DFT results

Within PET-OMat-S (machine-learned potential), LaS2 (C2/m, #12) is found to have a softest optical mode frequency at q = 0 (negative if unstable) of 67.23 cm-1. AgZnSn (F-43m, #216) was studied in TPSS, where its calculated bandgap equals 0.0 eV. Ca3SnPb2Te6 (C2/m, #12) was studied in HSE06, where its formation energy from the elements equals -1.1 eV atom⁻¹. Within PBEsol+D3(BJ), Hg8SeTe7 (P-42m) (remark: doubtful: it includes the strain energy of another functional's geometry) is found to have a formation energy from the elements of -0.1 eV atom⁻¹. HfSe (F-43m, #216) was studied in r2SCAN, where its crystallographic density Dx equals 8.165 g/cc, its ⟨dNN⟩ equals 2.572 Å, its cell length a equals 5.939 Å and its shortest interatomic distance involving Hf equals 2.572 Å. Within HSE06, 1T-PdTe2 (uniaxially strained by -2.25% along [0001], zero transverse strain) is found to have a density of states N(E) averaged over approximately EF ± 0.2 eV of 0.392 states/eV per atom, an average band velocity magnitude at EF of 7.155 10⁵ m/s, an E(ε) − E(0) of 3.115 meV per atom and an applied uniaxial stress (σ > 0 for tension) of -1.922 GPa. NbWB2 (Amm2, #38) was studied in RPA@r²SCAN, where its formation energy from the elements equals -0.6 eV atom⁻¹. Within PET-OMAD-S (machine-learned potential), TiWVC3 (P3m1, #156) ((10-10) in-plane biaxial strain of -1%) is found to have an E(ε) − E(0) of 3.112 meV per atom and an average of the two in-plane principal stresses (tension taken as positive) of -5.184 GPa. Within SG4, La2Cu2GeGa (P-6m2, #187) is found to have a volume of 22 Å^3/atom. FeAsS4 (C2/m, #12) was studied in r²SCAN+rVV10 (remark: not the ground state; without LO-TO splitting), where its highest optical phonon frequency at Γ equals 377 cm-1. Nb3Rh (Pm-3n) (-1% uniaxial strain along [110]) was studied in PBEsol, where its calculated bandgap equals 0.0 eV. Experiment gives unstrained Nb3Rh (Pm-3n) a band gap of 0 eV (a metal, no gap). InCu2Sn4 (R-3m, #166) ((11-20) in-plane biaxial strain of -2%) was studied in r2SCAN, where its c-axis length equals 27.34 Å, its crystallographic density Dx equals 7.535 g/cc, its ⟨dNN⟩ equals 2.720 Å, its minimum first-shell distance around In equals 2.732 Å, its longest In bond length in the first coordination shell equals 3.100 Å and its relative change in the (11-20) interplanar spacing equals 2.313 %. Tl2Au2Se3S (Amm2) (-1.2% uniaxial strain along [010]) was studied in r2SCAN, where its volume equals 27 Å^3/atom. BeMg3SeTeS2 (Cm) (-1.6% uniaxial strain along [010]) was studied in r2SCAN (remark: without LO-TO splitting), where its highest optical phonon frequency at Γ equals 489 cm-1. Within r²SCAN+D4, Rh2O3(II)-type In2O3 ([010] axis strained uniaxially by +1.5%) is found to have a volume of 12 Å^3/atom. Experiment gives unstrained In2O3 (R-3c) a volume of 12.61 Å³/atom (diffraction). CdAlAsTe (R3m, #160) was studied in r2SCAN, where its bulk elastic modulus equals 55 GPa. Within r²SCAN+D3(BJ), TeSe2 (C2, #5) ([010] axis strained uniaxially by -2%) is found to have an E(ε) − E(0) of 0.595 meV per atom and an applied uniaxial stress (σ > 0 for tension) of -0.342 GPa. Within r2SCAN, Pb3O4 (Pbam, #55) ([010] axis strained uniaxially by +4.5%) is found to have a longest O bond length in the first coordination shell of 2.574 Å and an average transverse strain of -0.773 %. ZnCP2 (C2/m, #12) was studied in v2-sregTM, where its density of states N(E) averaged over approximately EF ± 0.4 eV equals 0.364 states/eV per atom. CaAl2Se4 (Cccm) was studied in MACE-MPA-0 (machine-learned potential) (remark: without LO-TO splitting), where its highest optical phonon frequency at Γ equals 404 cm-1. Within HSE06, Sc3S4 (C2/m, #12) is found to have a volume of 20 Å^3/atom. Within r2SCAN, LiAl2TaO6 (Pnnm, #58) is found to have a formation energy from the elements of -3.0 eV atom⁻¹. wurtzite GaAs (P63mc) (-0.5% biaxial strain in the (11-20) plane) was studied in SCAN0, where its calculated direct gap Eg,dir equals 2.132 eV. Measurements on unstrained GaAs (zincblende, F-43m) find a band gap of 1.4 eV. Within HSE06, Cd5SSeTe3 (R3m, #160) ([0001] axis strained uniaxially by +1.6%) is found to have a cell length a of 4.464 Å, a c-axis length of 55.93 Å, a crystallographic density Dx of 5.450 g/cc, a ⟨dNN⟩ of 2.705 Å, a minimum first-shell distance around Se of 2.669 Å and a longest Se bond length in the first coordination shell of 2.712 Å.